Simulation summary

SnTi2S6 (C2/m) | rVV10 | V/N: 21.6 Å^3/atom
CsLiS (P4/nmm) | PBEsol (remark: without LO-TO splitting) | maximum zone-center phonon frequency (no LO-TO splitting): 382 cm⁻¹
ScNb2Mo (Immm) | vdW-DF3-opt1 | density of states within about 0.2 eV of the Fermi energy: 1.313 states/eV per atom | mean Fermi velocity ⟨vF⟩: 3.515 10⁵ m/s
Li3YAs2 (P-3m1) | PBEsol (remark: without LO-TO splitting) | maximum zone-center phonon frequency (no LO-TO splitting): 453 cm⁻¹
BaPt3Ga2 (P6/mmm) | PET-OMat-S (machine-learned potential) | frequency of the lowest Γ-point optical mode (negative values denote imaginary frequencies): 52.95 cm⁻¹
AgAlCOCl4 (P-1) | r²SCAN-L (remark: doubtful) | electron effective mass m*: 5.66 mₑ
Sn2HfGeN4 (Cm) | PBEsol | V/N: 15.2 Å^3/atom
ordered BaHf0.5Zr0.5N2 (I-4) | HLE17 | calculated min. direct gap: 2.979 eV
SrPb3S4 (R-3m), uniaxial strain ε = -0.5% along [1-100] | PBEsol | V/N: 26.0 Å^3/atom
Sn3CdO4 (Amm2) | rVV10 | frequency of the lowest Γ-point optical mode (negative values denote imaginary frequencies): 65.18 cm⁻¹
Pb3SnS2Se2 (Cmmm), at 6 GPa | PBEsol (remark: without LO-TO splitting) | maximum zone-center phonon frequency (no LO-TO splitting): 242 cm⁻¹
YZn3Cu2 (Cmmm) | r2SCAN (remark: without LO-TO splitting) | maximum zone-center phonon frequency (no LO-TO splitting): 252 cm⁻¹
VNbCSn (P-6m2) | PET-MAD-S 1.6 (machine-learned potential) | isotropic shear modulus μ (Hill approximation): 78.43 GPa | aggregate Young's modulus Y (VRH): 197.6 GPa | elastic constant C11: 222.3 GPa | elastic constant C12: 77.30 GPa | elastic constant C13: 95.68 GPa | elastic constant C33: 259.1 GPa
W2GaC (P63/mmc), pressurized to 4.5 GPa | MACE-MPA-0 (machine-learned potential) | frequency of the lowest Γ-point optical mode (negative values denote imaginary frequencies): 56.98 cm⁻¹
LuBiO3 (R-3), at 2 GPa | r2SCAN | a-axis lattice constant: 5.903 Å | cell length c: 14.47 Å | theoretical density: 9.857 g/cm^3 | average nearest-neighbor distance: 2.196 Å | smallest first-neighbour distance of lutetium: 2.180 Å | largest Lu–ligand distance in the first coordination shell: 2.291 Å
LaRu2SiAs (I4mm) | PET-OMAD-S (machine-learned potential) | isotropic shear modulus μ (Hill approximation): 71.85 GPa | aggregate Young's modulus Y (VRH): 182.0 GPa | elastic constant C11: 236.8 GPa | elastic constant C12: 125.4 GPa | elastic constant C13: 76.27 GPa | elastic constant C33: 171.1 GPa
CoPt2Ni (P2/m), (001) in-plane biaxial strain of +2.4%, no out-of-plane cell relaxation | EAM (force field) | energy difference ΔE with respect to the unstrained lattice: 22.02 meV per atom | half-trace of the in-plane stress tensor (compression negative): 11.00 GPa
MgLaAuGe2 (I-4m2) | PET-MAD-S 1.6 (machine-learned potential) (remark: without LO-TO splitting) | maximum zone-center phonon frequency (no LO-TO splitting): 263 cm⁻¹
ordered Cd0.5Zn0.5S0.5Se0.5 (Pmm2), (001) biaxial strain, ε = -1.2% | HSE06 | calculated min. direct gap: 2.001 eV [measured: Cd0.5Zn0.5S0.5Se0.5 (wurtzite, P63mc): band gap 2.45 eV (film, 300 K, optical transmission)]
Lu2S2Se (Immm) | PBEsol | static k value: 15.4
Ag2Al3 (I4/mmm), constrained to the Ru2Al3 lattice | optB88-vdW | density of states within about 0.2 eV of the Fermi energy: 0.403 states/eV per atom
Ti2NbPd (Cmmm) | r2SCAN | density of states within about 0.4 eV of the Fermi energy: 0.943 states/eV per atom
TiTaW4 (Cmmm) | r2SCAN | V/N: 16.2 Å^3/atom
Nb2MnVPt4 (Cmmm) | SevenNet-l3i5 (machine-learned potential) | bulk modulus B0: 211 GPa